First-principles data

Crystal; Space group; System; Functional; Remark; Result; measured
CdSnS2; C2/m; -1.2% (001) biaxial strain; DFT-r2SCAN; -; "length of lattice vector a 13.02 Å; b-axis lattice constant 3.944 Å; unit-cell edge length c 7.008 Å; density 5.532 g/cm3; average nearest-neighbour interatomic distance 2.748 Å; shortest bond length from Sn to its first coordination sphere 2.809 Å"; -
NbRu3Si2; P4/mmm; -; v2-sregTM; -; density of states within about 0.2 eV of the Fermi energy 0.535 states/eV per atom; -
Ca2CuO3; Immm; +1% uniaxial strain parallel to [001]; DFT-HSE06; without LO-TO splitting; highest Γ-point phonon frequency 663 cm⁻¹; unstrained Ca2CuO3 (Immm): highest zone-centre phonon 670 cm⁻¹ (powder, FTIR transmission)
Ni3S; Cmcm; +3% (001) biaxial strain; DFT-r2SCAN; -; min. optical phonon freq. at Γ (imag. as negative) 92.20 cm⁻¹; -
Ac4Se3STe2; Cm; +1% uniaxial deformation along [010], cell otherwise fixed; DFT-PBEsol; -; min. optical phonon freq. at Γ (imag. as negative) 39.14 cm⁻¹; -
Ta2MoO8; Cmm2; on the lattice of V2MoO8; DFT-HSE06; -; calculated Eg^dir 3.138 eV; -
NbMo4Si; Amm2; +1% uniaxial strain parallel to [001]; AM05; -; density of states within about 0.2 eV of the Fermi energy 0.829 states/eV per atom; -
LaAg2GeSi; I4mm; -; HISS; -; density of states within about 0.2 eV of the Fermi energy 0.189 states/eV per atom; -
Mg2SeCl2; P-3m1; -; rev-vdW-DF2; -; formation energy -1.74 eV per atom; -
LaCuRhGe2; I-4m2; -; DFT-r2SCAN; -; "density 8.073 g/cm3; average nearest-neighbour interatomic distance 2.632 Å; length of lattice vector a 4.259 Å; unit-cell edge length c 10.22 Å; average of the 4 shortest interatomic distances from the Rh site 2.470 Å"; -
La2O2Se; I4/mmm; -1% (001) biaxial strain; DFT-r2SCAN; -; "length of lattice vector a 3.980 Å; unit-cell edge length c 12.84 Å; density 6.350 g/cm3; average nearest-neighbour interatomic distance 2.569 Å; shortest bond length from Se to its first coordination sphere 3.424 Å; maximum first-shell bond length around selenium 4.469 Å"; -
Cs2PbZn2S4; C2/m; -; DFT-PBEsol; -; mean atomic volume 26.7 Å³/atom; -